{"compound": "AlB3N3P", "space_group": "P3m1", "system": "at p = 1.5 GPa", "method": "PBE+D3(BJ)", "electronic DOS in a window of about ±0.2 eV centered on the Fermi energy [states/eV per atom]": 0.089}
{"compound": "Mn2In2N3Cl3", "space_group": "P-6m2", "system": "at the lattice parameters of Y2Mn2N3Cl3", "method": "PBE", "electronic DOS in a window of about ±0.2 eV centered on the Fermi energy [states/eV per atom]": 0.165, "spin polarisation near the Fermi level [%]": 50.89, "maximum local spin moment [μB]": 3.694}
{"compound": "Pt2MoTa", "space_group": "Pmm2", "method": "LDA", "electronic DOS in a window of about ±0.2 eV centered on the Fermi energy [states/eV per atom]": 0.464, "Fermi-surface average of v_F [10⁵ m/s]": 5.167}
{"compound": "MnLaSi2", "space_group": "Cmcm", "method": "LDA", "electronic DOS in a window of about ±0.2 eV centered on the Fermi energy [states/eV per atom]": 0.548, "spin polarisation near the Fermi level [%]": -21.79, "maximum local spin moment [μB]": 1.630, "measured": "ordered moment = 2.07 μB (for Mn, 2 K, neutron powder diffraction)"}
{"compound": "rutile VO2", "space_group": "P42/mnm", "method": "PBEsol", "electronic DOS in a window of about ±0.2 eV centered on the Fermi energy [states/eV per atom]": 0.522, "spin polarisation near the Fermi level [%]": 93.33, "maximum local spin moment [μB]": 1.047}
{"compound": "ordered Hf0.25Zr0.75C", "space_group": "Pm-3m", "system": "under biaxial strain of +2.4% in the (110) plane, other dimensions fixed", "method": "PBEsol", "electronic DOS in a window of about ±0.2 eV centered on the Fermi energy [states/eV per atom]": 0.150, "energy difference ΔE with respect to the unstrained lattice [meV atom⁻¹]": 25.29, "mean in-plane stress (negative in compression) [GPa]": 12.74}
{"compound": "Heusler Co2FeSn", "space_group": "Fm-3m", "method": "LDA", "remark": "doubtful: the average over energy may be far from the value at the Fermi level itself, and can even change the other way", "electronic DOS in a window of about ±0.2 eV centered on the Fermi energy [states/eV per atom]": 1.565, "Fermi-surface average of v_F [10⁵ m/s]": 1.746, "spin polarisation near the Fermi level [%]": -74.28}
{"compound": "FeRuSi4", "space_group": "P4/mmm", "method": "PBE", "electronic DOS in a window of about ±0.2 eV centered on the Fermi energy [states/eV per atom]": 0.620}
{"compound": "9R Li", "system": "ε_[0001] = -1%, uniaxial", "method": "AM05", "electronic DOS in a window of about ±0.2 eV centered on the Fermi energy [states/eV per atom]": 0.494, "Fermi-surface average of v_F [10⁵ m/s]": 7.656}
{"compound": "α-Zr", "system": "under biaxial strain of -3.6% in the (0001) plane, other dimensions fixed", "method": "r2SCAN", "electronic DOS in a window of about ±0.2 eV centered on the Fermi energy [states/eV per atom]": 0.856, "Fermi-surface average of v_F [10⁵ m/s]": 3.779, "energy difference ΔE with respect to the unstrained lattice [meV atom⁻¹]": 44.70, "mean in-plane stress (negative in compression) [GPa]": -8.698}
{"compound": "Al6WTi", "space_group": "P4/mmm", "system": "under biaxial strain of -2.4% in the (001) plane, other dimensions fixed", "method": "PW91", "electronic DOS in a window of about ±0.2 eV centered on the Fermi energy [states/eV per atom]": 0.302, "energy difference ΔE with respect to the unstrained lattice [meV atom⁻¹]": 19.63, "mean in-plane stress (negative in compression) [GPa]": -8.818}
{"compound": "HfGa8", "space_group": "I4/mmm", "method": "AM05", "electronic DOS in a window of about ±0.2 eV centered on the Fermi energy [states/eV per atom]": 0.510}